| Crystal | Symmetry | Case | experimental value | Method | Calculated bandgap energy [eV] |
|---|---|---|---|---|---|
| BeLiVO4 | I-4 | - | - | DFT-PBEsol | 3.59 |
| CdZnSSe | R3m | -4.5% uniaxial strain along [0001], other dimensions held | Cd0.5Zn0.5S0.5Se0.5 (wurtzite, P63mc): band gap 2.43 eV (film, 300 K, optical transmission) | PBE0 | 2.52 |
| NaAuF2 | P63/mmc | - | - | DFT-r2SCAN | 0.39 |
| ZnO | - | -0.5% uniaxial strain along [1-100] | unstrained ZnO (P63mc): band gap 3.34 eV | HISS | 3.47 |
| MgIn3Ga2O8 | Imm2 | - | - | DFT-HSE06 | 0.00 |
| BaZnOSe | P63mc | on the lattice of BaZnOS | - | evGW0@r2SCAN | 3.93 |
| Sr2Ca2SbBiO | I4mm | - | - | DFT-HSE06 | 1.41 |
| Ni2PtAg3Bi6 | R-3 | -0.5% biaxial strain in the (0001) plane | - | DFT-HSE06 | 0.00 |
| CdZn5Te6 | P3m1 | on the lattice of MgZn5Te6 | - | DFT-HSE06 | 1.91 |
| Ta5Cr | C2/m | +2% uniaxial strain along [001], other dimensions held | - | HSEsol | 0.00 |
| WIr5 | Cmmm | - | - | r2SCAN+SOC | 0.00 |
| LaCu2Ga3 | P6/mmm | +1.6% biaxial strain in the (10-10) plane, other dimensions held | - | DFT-HSE06 | 0.00 |